Computed values

In experiments on unstrained NaAg2 (Fd-3m), the volume is 20.72 Å³/atom (diffraction).
Task: estimate the PBEsol result for NaAg2 (Fd-3m, no. 227) (biaxial ε_∥ = +0.5%, (001) plane).
Answer: volume 20.3 Å³ per atom

Task: estimate the r²SCAN result for Y2C (R-3m, no. 166) (+3% strain applied along the [0001] axis).
Answer: density of states within about 0.2 eV of the Fermi level 0.789 states/eV per atom, mean Fermi velocity 2.407 10⁵ m/s, Drude plasma energy (mean over directions) 2.472 eV, Drude plasma energy (in the basal plane) 2.853 eV, Drude plasma energy (along c) 1.432 eV and resistivity times mean free path, ρλ (mean over directions) 20.01 10⁻¹⁶ Ω m²

Task: estimate the PBE result for Sc2GaN3 (P-3m1, no. 164).
Answer: volume 10.9 Å³ per atom

Q: What does WC give for AgCuIn2 (P-3m1)?
A: The density of states within about 0.2 eV of the Fermi level is 0.423 states/eV per atom and the mean Fermi velocity is 10.43 10⁵ m/s.

Task: estimate the PET-OMAD-S (machine-learned potential) result for Ti2CuAl (P4/mmm).
Answer: formation energy -0.24 eV per atom

Q: What does r²SCAN give for ordered Sn0.5Si0.5O2 (I-4, no. 82) (remark: doubtful)?
A: The hole mass (harmonic mean over directions) is 4.613 m_e.

Q: What does PBEsol give for KNa2CuO2 (I4mm, no. 107) (external pressure of 4 GPa)?
A: The lowest optical phonon at the zone centre (negative if imaginary) is 122.7 cm⁻¹, the mean lattice thermal conductivity at 300 K is 3.509 W/(m K), the lattice thermal conductivity across the c axis at 300 K is 3.990 W/(m K), the lattice thermal conductivity along the c axis at 300 K is 2.547 W/(m K) and the mean lattice thermal conductivity at 300 K with a single isotope of each element is 3.522 W/(m K).

Experimentally, AgBr (Fm-3m) at ambient pressure has a band gap of 2.5 eV (powder, UV-vis diffuse reflectance).
Q: What does HSE06 give for rock-salt AgBr (Fm-3m) (at 4 GPa)?
A: The theoretical band gap is 1.86 eV.

Q: What does r²SCAN give for RuWMo2 (Fm-3m, no. 225) (remark: without LO-TO splitting)?
A: The highest zone-center phonon is 178 cm⁻¹.

In the lab, ZnTe (zinc blende, F-43m) at ambient pressure shows a highest zone-centre phonon of 177 cm⁻¹ (single crystal, 300 K, off-resonance Raman).
Task: estimate the PBEsol result for zinc-blende ZnTe (external pressure of 3 GPa) (remark: without LO-TO splitting).
Answer: highest zone-center phonon 199 cm⁻¹

Task: estimate the PBEsol result for NbWAl6 (Cmmm).
Answer: formation energy -0.27 eV per atom

Task: estimate the PBEsol result for Hf3ZrN4 (Pm-3m).
Answer: volume 11.4 Å³ per atom

Task: estimate the PET-OMAD-S (machine-learned potential) result for ordered Cd0.5Zn0.5S (P3m1, no. 156).
Answer: bulk modulus 66 GPa

Task: estimate the PET-OMAD-S (machine-learned potential) result for NaMgAs (P4/nmm, no. 129).
Answer: elastic constant C44 13.66 GPa, Poisson's ratio (Hill average) 0.258, longitudinal speed of sound in a polycrystal 4.386 km/s, transverse speed of sound in a polycrystal 2.506 km/s and elastic Debye temperature 292.5 K

Task: estimate the PBEsol result for ordered Mg0.5Cd0.5Te (P3m1, no. 156).
Answer: theoretical band gap 1.29 eV

When Ga0.5In0.5P (alloy, F-43m) is measured, the highest zone-centre phonon is 372 cm⁻¹ (infrared transmission).
Q: What does PBEsol give for ordered Ga0.5In0.5P (P3m1, no. 156) (remark: without LO-TO splitting)?
A: The highest zone-center phonon is 352 cm⁻¹.

Experimentally, PbS (Fm-3m) has a smallest direct gap of 0.41 eV (rocksalt, 300 K, direct).
Task: estimate the GW (G0W0 from LDA) result for galena (PbS) (Fm-3m, no. 225).
Answer: theoretical smallest direct gap 0.612 eV

Measurements on unstrained Sn (Fd-3m) find a volume of 34.19 Å³/atom (diffraction).
Q: What does PBEsol give for α-Sn (Fd-3m) (+1.6% biaxial strain in the (110) plane)?
A: The volume is 35.7 Å³ per atom.

Q: What does SCAN give for zinc-blende BAs?
A: The electron effective mass is 0.29 electron masses.

Task: estimate the PBEsol result for Sc4Ni3PdSb4 (P-43m, no. 215).
Answer: density 6.926 g/cm³, mean distance to the nearest neighbour 2.633 Å, lattice constant a 6.106 Å, mean distance from Ni to its 8 nearest neighbours 2.629 Å and mean distance from Pd to its 8 nearest neighbours 2.691 Å

Experimentally, W (Im-3m) has a shear modulus of 150 GPa (approximate), a Young's modulus of 411 GPa (fiber), a C11 of 522.4 GPa (bcc, 298 K), a C12 of 199 GPa (single crystal, 298 K) and a C44 of 160.7 GPa (single crystal, 300 K, adiabatic).
Q: What does PBEsol give for alpha-W?
A: The density of states within about 0.4 eV of the Fermi level is 0.498 states/eV per atom, the shear modulus (Hill average) is 157.2 GPa, the Young's modulus (Hill average) is 406.3 GPa, the elastic constant C11 is 548.4 GPa, the elastic constant C12 is 214.9 GPa and the elastic constant C44 is 151.1 GPa.

Q: What does PET-OMAD-S (machine-learned potential) give for CdIn2 (Fm-3m, no. 225)?
A: The lowest optical phonon at the zone centre (negative if imaginary) is 88.52 cm⁻¹.

Q: What does PBEsol give for PdTe2 (P-3m1, no. 164)?
A: The resistivity times mean free path, ρλ (in the basal plane) is 12.01 10⁻¹⁶ Ω m² and the resistivity times mean free path, ρλ (along c) is 13.57 10⁻¹⁶ Ω m².

Task: estimate the GFN1-xTB (tight binding) result for 3C-GaP (+1.5% biaxial (001) strain at constant perpendicular cell length).
Answer: energy relative to the unstrained cell 4.749 meV/atom and mean in-plane stress, positive in tension 2.171 GPa